First-principles data

* HfCo2NiSi5 (space group P3m1): PBEsol density of states within about 0.4 eV of the Fermi energy 0.381 states/eV per atom
* Ir2NiGe4, (001)-cut slab, about 11 Å thick (on the ordered crystal's own axes): HISS density of states within about 0.2 eV of the Fermi energy 0.334 states/eV per atom
* HfTiSe2Te2 (space group P3m1), P dopant on a Te site (PTe) (site 2 of 4), 1 in 12: r2SCAN+D3(BJ)-ATM density of states within about 0.4 eV of the Fermi energy 0.286 states/eV per atom
* MgMoO4 (space group C2/c): rVV10 calculated smallest valence-to-conduction band gap at the same k-point 2.749 eV; vs lab value: MgMoO4 (C2/m): optical gap 4.97 eV (the energy at which the edge's Urbach tails converge, from 100 to 500 K, by optical absorption, on a single crystal)
* TiNb2As (space group P1), neutral Ti-site vacancy (VTi), 32-atom cell, from the pure elements: r²SCAN defect formation enthalpy ΔH_f 2.67 eV
* FrTl2F7 (space group Cmmm): HSE06 calculated largest eigenvalue gap in the neighborhood of the Fermi level 3.765 eV, calculated energy of the lowest unoccupied state relative to the highest occupied state 3.765 eV
* HfLi3AuHg (space group P3m1): MACE-MPA-0 (machine-learned potential) Debye temperature from elastic constants 158.3 K
* MgS2 (space group R-3m), (11-20) slab, 9.8 Å film: LDA ionization potential 4.99 eV
* RbBeF3 (space group P212121): HSE06 unit-cell edge length a 4.644 angstrom, b lattice parameter 5.761 angstrom, c-axis lattice parameter 12.67 angstrom, crystal density 2.967 g/cm3, average nearest-neighbor distance 1.784 angstrom, minimum interatomic distance 1.512 angstrom; vs lab value: a = 4.64 Å (diffraction, on the paper's own axes)
* Fe5Co4Ni (space group P4/m): PBEsol c13 199.8 GPa, c33 251.3 GPa, c44 146.3 GPa, largest local magnetic moment (spin contribution) 2.747 μB, VRH Poisson's ratio 0.344, v_L (polycrystal) 6.041 km/s
* Fe2Co3Cu3 (space group P-4m2), Ni dopant on a Co site (NiCo) (next to 4 Co, 4 Cu and 4 Fe), 16.7% Ni: PBEsol unit-cell edge length a 3.554 angstrom, c-axis lattice parameter 6.940 angstrom, mean dopant–neighbour distance over the 12 closest atoms 2.484 angstrom, lattice volume change on a per-atom basis 0.035 %
* ordered BaMg0.75Zn0.25 (space group P4/mmm): HSE06 density of states within about 0.4 eV of the Fermi energy 0.792 states/eV per atom